DFT results

Formula  Space group  Case  experiment  Method  Remark  Result
AgGa5Se8  P-42m  -  -  r2SCAN+rVV10  without LO-TO splitting  ω_max(Γ) 290 cm-1
MgV2O5  Cmcm  -  highest zone-centre phonon = 1002 cm⁻¹ (Raman scattering)  r2SCAN+U  without LO-TO splitting  ω_max(Γ) 1023 cm-1
wurtz-stannite Li2CdGeO4  -  -  -  r2SCAN meta-GGA  -  44 component of the elastic stiffness tensor in Voigt notation 27.5 GPa; 55 component of the elastic stiffness tensor in Voigt notation 41.6 GPa; 66 component of the elastic stiffness tensor in Voigt notation 43.3 GPa
α-TeO2  P41212  Te 3d core level, reference: NiTe2, in space group 164  -  r2SCAN meta-GGA  -  binding energy with respect to the top of the valence band 574.85 eV; XPS chemical shift 2.23 eV; core-level shift in the initial-state approximation 0.32 eV; screening contribution to ΔEB 1.91 eV
full-Heusler Ba2AuSb  -  p-type transport  -  r2SCAN with spin–orbit coupling  The undoped crystal's own electrons and holes change the coefficient by 10 μV/K or more up to 10¹⁹ per cm³ at 900 K, and the second set's often at heavier doping and lower temperature too. Those values hang on the gap, and on giving electrons and holes the same relaxation time. r2SCAN usually makes a gap too narrow. HSE06 gives these bands a gap of 0.90 eV  peak relaxation-time-normalized power factor at 300 K 30 ×10¹⁰ W/(m K² s); peak relaxation-time-normalized power factor at 600 K 81 ×10¹⁰ W/(m K² s); peak relaxation-time-normalized power factor at 900 K 120 ×10¹⁰ W/(m K² s)
Sr2As6O11  P1  -  -  r2SCAN meta-GGA  signs depend on the cell's orientation  e21 0.03 C/m²; e22 -0.22 C/m²; e23 -0.01 C/m²; e24 -0.09 C/m²; e25 -0.10 C/m²; e26 0.37 C/m²
K2PtC2  P-3m1  -  -  HSE06 with spin–orbit coupling  -  intrinsic charge-carrier density (ni, 900 K) 6.9e+16 cm⁻³
ErAgW2O8  C2/m  -  -  r2SCAN meta-GGA  -  static εr 15.1
ZnCoF6  R-3  -  -  r2SCAN+U  -  u_rms,∥c(Zn, 298 K) 0.088 Å; square root of the mean-square displacement (MSD) of Zn along an axis normal to c at 298 K 0.092 Å; u_rms,∥c(Co, 298 K) 0.073 Å; square root of the mean-square displacement (MSD) of Co along an axis normal to c at 298 K 0.078 Å; u_rms,∥c(F, 298 K) 0.109 Å; square root of the mean-square displacement (MSD) of F along an axis normal to c at 298 K 0.107 Å
Cu2CdSnTeSe3  Cm  T = 300 K  -  r2SCAN+rVV10  -  phonon frequency below which 50% of the heat is carried 27 cm-1; phonon frequency below which 90% of the heat is carried 67 cm-1
MnHfBr6  P-31c  T = 300 K  -  r2SCAN+U+rVV10  -  κL 1.0 W/m·K; kL (no isotope scattering) 1.0 W/m·K; lattice contribution to the thermal conductivity with 100 nm grains 0.82 W/m·K; lattice heat diffusivity 0.75 mm²/s; CV 1.35 MJ/(m³ K); heat-capacity-weighted mean anharmonic linewidth relative to frequency (%) 3.8
Hf2N2S  P-3m1  -  -  r2SCAN meta-GGA  -  rate of change of the top mode's frequency with pressure 4.4 cm-1/GPa; mode Grüneisen parameter γ of the highest optical phonon 1.26; minimum Grüneisen coefficient of vibrational modes with wavenumbers of at least 50 cm-1 0.69; bulk modulus B 177 GPa